rhombohedral gallium(III) fluoride (R-3c) by r²SCAN+rVV10 -> volume 11 Å³/atom [lab value: volume 11.77 Å³/atom (293 K, diffraction)]
fcc Ca (Fm-3m) by OFR2 -> volume 42 Å³/atom [lab value: volume 43.34 Å³/atom (diffraction)]
Heusler Ru2MnGa (Fm-3m) by vdW-DF3-opt2 -> volume 13 Å³/atom
Ba2B6O9(OH)4 (P21) by rVV10 -> volume 10 Å³/atom [lab value: volume 9.86 Å³/atom (296 K, diffraction)]
trigonal titanium(II) bromide (P-3m1) by r²SCAN -> volume 28 Å³/atom
hexagonal beryllium (P63/mmc) by RPBE -> volume 8 Å³/atom [lab value: volume 8.11 Å³/atom (diffraction)]
AlB2-type uranium diboride by r²SCAN+D3 -> volume 11 Å³/atom [lab value: volume 11.28 Å³/atom (diffraction)]
D03 Fe3Ga by vdW-DF3-opt2 -> volume 12 Å³/atom [lab value: Fe3Ga (Pm-3m): volume 12.67 Å³/atom (diffraction)]
cubanite (CuFe2S3) (Pnma) by HSE06 -> volume 19 Å³/atom [lab value: volume 18.58 Å³/atom (diffraction)]
SrFe2As2 (I4/mmm) by r²SCANh -> volume 20 Å³/atom [lab value: volume 19.04 Å³/atom (diffraction)]
orthorhombic Rb3Ti3O(PO4)3(P2O7) (Pca21) by r²SCAN -> volume 14 Å³/atom
orthorhombic CsDyZnTe3 (cesium dysprosium zinc telluride) (Cmcm) by r²SCAN+D3 -> volume 36 Å³/atom [lab value: volume 35.46 Å³/atom (153 K, diffraction)]